DFT results

Task: estimate the DFT (r2SCAN) result for Sr2BiH in P4/nmm.
Answer: mean atomic volume 28.3 Å3/atom

Q: What does DFT (r2SCAN) give for LiCuO in F-43m?
A: The mean atomic volume is 9.7 Å3/atom.
Experiment gives LiCuO (I4/mmm) a volume of 11.50 Å³/atom (diffraction).

Task: estimate the hybrid DFT (HSE06) result for HfSe3 in P2_1/m.
Answer: calculated smallest valence-to-conduction band separation at the same k-point 1.37 eV

Task: estimate the DFT (r2SCAN) result for Na2LiCu3N2 in C2/m.
Answer: density ρ 3.86 g/cm^3, energy relative to competing phases -7 meV per atom and cohesive energy Ec 3.26 eV atom⁻¹